Calculated properties

[DFT-r2SCAN] InGa₂ in #139, +2% uniaxial strain parallel to [100]: volume = 20.8 Å³ per atom
[HSE06@PBE] WMoS₃Te, 2D sheet: computed minimum direct band gap = 1.865 eV
[DFT-PBEsol] CsRb₃P₂Br₁₀ in #25: volume = 35.2 Å³ per atom
[WC] Ni₂InSn₃ in #132: density of states within about 0.4 eV of the Fermi energy = 0.377 states/eV per atom
[OFR2] SmCo₃B₂ in #191, -3.6% uniaxial strain parallel to [0001]: density of states within about 0.2 eV of the Fermi energy = 1.047 states/eV per atom, spin polarization near the Fermi level = 62.69 %, maximum local spin moment = 5.129 μB, elastic strain energy = 8.774 meV per atom, uniaxial tensile stress (negative in compression) = -5.728 GPa
[PET-OMat-S (machine-learned potential)] Ti₈Ir₃Ag in #123: E_form = -0.54 eV per atom
[LAK] Tl2VSCl5 in I4mm (remark: doubtful: it includes the strain energy of another functional's geometry): E_form = -1.30 eV per atom
[DFT (LDA)] SrCo2Al9 in P6/mmm: computed energy gap = 0.00 eV [observed: band gap = 0 eV (a metal, no gap)]
[WC] CrVHfN₃ in #156: magnetic moment per atom = 0.37 Bohr magnetons per atom
[DFT-HSE06] Mg6Te5Se in C2/m: volume = 25.0 Å³ per atom
[DFT-r2SCAN] Au₃BiTe₄ in #139: mass density = 10.33 g/cm³, avg. NN distance rNN = 2.890 Å, lattice parameter a = 5.987 Å, c = 11.75 Å, average Au-site bond length (6 nearest neighbors) = 2.961 Å
[DFT-PBEsol] BAl₃P₃As in #156: bulk modulus K = 90 GPa
[DFT-r2SCAN] Li₂BaNb₂O₇ in #139, at the lattice parameters of Li₂SrNb₂O₇: electron band mass = 0.44 m_e
[GFN1-xTB (tight binding)] 3R-MoS₂ in #160, under +6.75% shear between [112̄0] and [0001] (remark: doubtful: it relaxed to a cell whose proportions differ from the given one's by over 8%): electron band mass = 0.79 m_e [observed: MoS2 (P63/mmc): electron mass = 0.85 m_e (approximate, electron-doped surface layer, density of order 1e13 cm-2, ARPES)]
[PET-MAD-S 1.6+D3(BJ) (machine-learned potential)] GeBi₆Te₁₀ in #166: lowest q = 0 optical phonon frequency ν_opt (minus sign if imaginary) = 12.43 cm⁻¹
[DFT-r2SCAN] ZrCrSb in #62: maximum local spin moment = 3.441 μB
[DFT-PBEsol] Ni8CuRhAl10 in I4/mmm: volume = 12.0 Å³ per atom
[rMS-RPBEl] Zr₂Si in #62 (remark: doubtful: it includes the strain energy of another functional's geometry): structural energy difference relative to the P4/nmm form = -2.85 meV per atom
[MACE-MPA-0 (machine-learned potential)] Y₂SnGeO₇ in #8: lowest q = 0 optical phonon frequency ν_opt (minus sign if imaginary) = 80.53 cm⁻¹
[rev-vdW-DF2] Ta₄ZrTe₁₀ in #160 (remark: doubtful: it includes the strain energy of another functional's geometry): E_form = -0.37 eV per atom
[DFT-r2SCAN] BiGaCl6 in R-3: elastic stiffness c33 = 60.37 GPa, elastic stiffness c44 = 27.50 GPa, Hill-averaged Poisson ratio = 0.238, speed of sound (longitudinal, polycrystalline) = 3.662 km/s, polycrystalline transverse sound velocity = 2.148 km/s, θD from the mean sound velocity = 242.4 K
[DFT-r2SCAN] IrCuO₄ in #109: E_form = -0.74 eV per atom
[DFT-HSE06] Ag9Al5Ga in R3: computed energy gap = 0.00 eV
[DFT-PBEsol] AgCrF₅ in #71, ferromagnetic configuration: lattice parameter a = 3.791 Å, cell parameter along the b axis = 6.544 Å, c = 8.157 Å, mass density = 4.183 g/cm³, avg. NN distance rNN = 1.893 Å
[SG4] HfNi2Si2 in I4/mmm: density of states within about 0.2 eV of the Fermi energy = 0.526 states/eV per atom
[DFT-r2SCAN] MgHg₄Zn₃Te₈ in #156: volume = 32.6 Å³ per atom
[PET-OMat-S (machine-learned potential)] Cu₂SiSTe₂ in #107: E_form = 0.02 eV per atom
[HISS] Ca₈Pd in #225: volume = 41.2 Å³ per atom
[TASK] BeCd₅Te₆ in #156, (112̄0) plane strained biaxially by +2.4%: computed energy gap = 1.78 eV
[DFT-r2SCAN] RuCo3NiAg3 in P1, P1 order with 47% unlike pairs: density of states within about 0.4 eV of the Fermi energy = 0.763 states/eV per atom, spin polarization near the Fermi level = -56.51 %, maximum local spin moment = 2.081 μB
[DFT-PBEsol] Mo₃Fe in #223, at the lattice parameters of V₃Fe: spin polarization near the Fermi level = 12.93 %, arithmetic mean of the Voigt and Reuss shear moduli = 178.0 GPa, modulus of elasticity (Hill average) = 476.4 GPa, elastic stiffness c11 = 868.9 GPa, elastic stiffness c12 = 303.1 GPa, elastic stiffness c44 = 129.3 GPa
[r2SCAN-L] Ba3ZrTi2O9 in Amm2, at 12 GPa (remark: doubtful): hole eff. mass (directional harmonic avg.) = 1.427 m_e